Simulation summary

Formula  Space group  Case  experiment  Theory  Result
IrNb3Pt2  P4/mmm  -  -  MS0  atomic volume 15.7 Å^3/atom
lithium fluoride  -  -  volume 8.17 Å³/atom (diffraction)  DFT (r2SCAN)  atomic volume 7.9 Å^3/atom
AlGeNi  F-43m  at 4 gigapascals  -  hybrid DFT (HSE06)  atomic volume 14.1 Å^3/atom
C3GeSi5Sn3  Cm  biaxially strained by -3% in the (001) plane  -  DFT (PBEsol)  lowest q = 0 optical phonon frequency ν_opt (minus sign if imaginary) 92.20 cm⁻¹